First-principles data

r2SCAN meta-GGA run on Hg2CdZnS4 (mercury cadmium zinc sulfide) in Pmm2, no. 25 finished: formation energy = -0.54 eV/atom
r2SCAN+rVV10 run on CoTaTe2 (cobalt tantalum telluride) in P21/c, no. 14 finished: volume = 22.8 Å³/atom; vs experiment: volume = 22.21 Å³/atom (298 K, diffraction)
r2SCAN meta-GGA run on BaThP2 (barium thorium phosphide) in P63/mmc, no. 194 finished: formation energy = -1.59 eV/atom
r2SCAN+rVV10 run on Cu4Sn3Sb in P63/mmc (remark: with most of the surface rearranged) finished: elongation of the equilibrium shape = 1.14, flatness of the equilibrium shape = 1, share of the equilibrium shape on its main form of face = 56 %, mean surface energy of the equilibrium shape = 0.97 J/m², formation energy of a 5 nm particle = 0.139 eV per atom, sphericity of the equilibrium shape = 0.96
r2SCAN meta-GGA run on Y2ThNi2 in C2/m, (001) surface finished: work function = 3.24 eV
r2SCAN meta-GGA run on Ti3CuSi3 (titanium copper silicide) in Cmcm, no. 63 finished: density = 4.81 g/cm³, energy above competing phases = 16 meV/atom, cohesive energy = 5.25 eV/atom, states at Fermi level = 0.48 per eV per atom
r2SCAN meta-GGA run on intermetallic Ho3Pt2 in C2/m, no. 12 finished: density = 12.27 g/cm³, energy above competing phases = 35 meV/atom, states at Fermi level = 0.64 per eV per atom
r2SCAN meta-GGA run on GaRhO3 (gallium rhodium oxide) in R-3, no. 148 finished: bulk modulus = 236 GPa
r2SCAN meta-GGA run on LaOBr in P4/nmm, no. 129 finished: net magnetic moment = 0.00 μB/atom
evGW0 run on Y2AgGaO5 (yttrium silver gallium oxide) in P31m, no. 157 finished: calculated band gap = 4.46 eV
r2SCAN+rVV10 run on Al3SbP2 in Cc, (101) surface finished: surface energy = 0.96 J/m2
DFT (PBEsol) run on DyRuSi2 (dysprosium ruthenium silicide) in Cmcm, no. 63 finished: formation energy = -0.84 eV/atom